With PBEsol, we obtain for Ba$_{2}$ZnNAs [P2$_{1}$/m, No. 11] (remark: without LO-TO splitting) a highest optical phonon frequency at Γ of 541 1/cm. With r2SCAN, we obtain for MgSe [R3m] (-1.6% uniaxial strain along [1-100]) (remark: doubtful: differences from other cells or methods may come from unequal k-meshes, smearings or other settings; without LO-TO splitting) a highest optical phonon frequency at Γ of 315 1/cm. With PET-OMat-S (machine-learned potential), we obtain for IrAsO$_{4}$ [I4$_{1}$md, No. 109] (remark: without LO-TO splitting) a highest optical phonon frequency at Γ of 732 1/cm. Calculations on Ta5V [P4/mmm] (+3% uniaxial strain along [110], other dimensions held) with PET-OMat-S (machine-learned potential) (remark: without LO-TO splitting) yield a highest optical phonon frequency at Γ of 183 1/cm. With PET-OMat-S (machine-learned potential), we obtain for TaNbWMo [P4mm, No. 99] (remark: without LO-TO splitting) a highest optical phonon frequency at Γ of 248 1/cm. With HISS, we obtain for WMoIrCo [Pmmm] (+2.4% biaxial strain in the (001) plane, other dimensions held) (remark: without LO-TO splitting) a highest optical phonon frequency at Γ of 222 1/cm. When unstrained Cu2ZnSnS4 (I-4) is measured, the highest zone-centre phonon is 352 cm⁻¹ (single crystal, polarised Raman scattering). Calculations on kesterite Cu$_{2}$ZnSnS$_{4}$ (uniaxial [001] strain of -4.5%) with PBEsol (remark: without LO-TO splitting) yield a highest optical phonon frequency at Γ of 340 1/cm. With PBEsol, we obtain for Hf$_{4}$PtPd [P4/mmm, No. 123] (remark: without LO-TO splitting) a highest optical phonon frequency at Γ of 175 1/cm. Calculations on HfSiS$_{4}$ [I4$_{1}$/amd, No. 141] with MACE-MPA-0 (machine-learned potential) (remark: without LO-TO splitting) yield a highest optical phonon frequency at Γ of 521 1/cm. With PBEsol, we obtain for CdSiF$_{6}$ [R$\bar{3}$, No. 148] (remark: without LO-TO splitting) a highest optical phonon frequency at Γ of 701 1/cm. With HSE06, we obtain for SnCSi [P3m1, No. 156] (remark: without LO-TO splitting) a highest optical phonon frequency at Γ of 687 1/cm. Calculations on BaN6 [Fddd] with optPBE-vdW (remark: without LO-TO splitting) yield a highest optical phonon frequency at Γ of 2154 1/cm.